formula  space group  system  theory  remark  theoretical Eg (direct) [eV]  lab value
fluoroperovskite caesium calcium fluoride  -  -  DFT-PBEsol  -  7.113  -
Al2GaP3  P3m1, No. 156  -  HSE06@PBE  -  2.958  -
diamond cubic elemental silicon  Fd-3m, No. 227  pressurized to 4 GPa  PBE0@PBE  -  3.933  Si (Fd-3m) at ambient pressure: smallest direct gap = 3.4 eV (300 K)
rock-salt strontium sulphide  Fm-3m, No. 225  +4.5% [001]/[110] shear strain  GW (G0W0 from PBE)  -  4.297  unstrained SrS (NaCl type, Fm-3m): smallest direct gap = 4.83 eV (single crystal, 2 K, direct gap at X point)
aluminium hydride  R-3c, No. 167  under biaxial strain of +0.75% in the (0001) plane  HSE06@PBE  -  3.751  unstrained AlH3 (R-3c): optical gap = 3.72 eV (powder, UV-vis diffuse reflectance absorption edge)
B3 zinc(II) oxide  -  -  PBE+D3(BJ)  -  0.891  band gap = 3.27 eV (zinc blende)
cubic dimagnesium silicide  -  under uniaxial strain of -1.5% in the [110] direction  DFT-PBE  doubtful: the gap is so narrow that the bands may be crossed or inverted  1.821  unstrained Mg2Si (Fm-3m): smallest direct gap = 2.17 eV
NaI  Fm-3m  -  GW (G0W0 from PBE)  -  5.810  band gap = 5.9 eV (rock salt, mostly low-temperature values)
rock-salt PbSe  Fm-3m  +2.4% uniaxial strain along [001]  DFT-HSE06  -  0.781  unstrained PbSe (rocksalt, Fm-3m): smallest direct gap = 0.29 eV (300 K)
rock-salt barium monoselenide  Fm-3m, No. 225  under biaxial strain of +0.5% in the (001) plane  GW (G0W0 from PBE)  -  3.263  unstrained BaSe (NaCl type, Fm-3m): smallest direct gap = 3.66 eV (single crystal, 2 K, direct gap at X point)
Zn2CdSSe2  I-4m2, No. 119  -  DFT-PBEsol  -  1.022  -
zinc-blende cadmium(II) telluride  -  under biaxial strain of +1% in the (001) plane  DFT-PBEsol  -  0.577  unstrained CdTe (F-43m): band gap = 1.45 eV (bulk)
InAlN2  R-3m, No. 166  in the ScInN2 lattice  DFT-HSE06  -  2.156  Al0.5In0.5N (alloy, wurtzite, P63mc): optical gap = 2.56 eV (film, sputtered on sapphire, degenerate n-type 10^20-10^21 cm-3, Burstein-Moss shifted)
villiaumite (sodium fluoride)  -  pressurized to 1.5 GPa  B3LYP  -  8.855  NaF (Fm-3m) at ambient pressure: band gap = 11.5 eV (approximate)
zinc-blende ZnSe  F-43m  -  GW (G0W0 from PBE)  -  2.356  band gap = 2.58 eV (298 K)
AlInSb2  P-4m2, No. 115  -  DFT-HSE06  -  1.306  -
antifluorite dirubidium selenide  Fm-3m, No. 225  -  GW (G0W0 from LDA)  -  3.412  -
SnCsP  P4/nmm, No. 129  -  DFT-HSE06  -  1.534  -
AlBAs2  P-4m2, No. 115  -  PBE+D3(BJ)  -  0.689  -
cubic perovskite HgCsF3  -  pressurized to 2.5 GPa  HSE06@PBE  -  5.199  -
wurtzite zinc(II) sulfide  -  under biaxial strain of -2% in the (0001) plane  HSE06@PBE  -  3.478  unstrained ZnS (2H, P63mc): band gap = 3.91 eV (2 K, gap at Gamma)
β-trilithium nitride  P6_3/mmc, No. 194  under uniaxial strain of -3% in the [1-100] direction  HSE06@PBE  -  3.350  -
perovskite potassium trifluorozincate  Pm-3m, No. 221  pressurized to 6 GPa  GLLB-SC  -  9.185  -
TiSiC2  P3m1  -  PBE0  -  2.319  -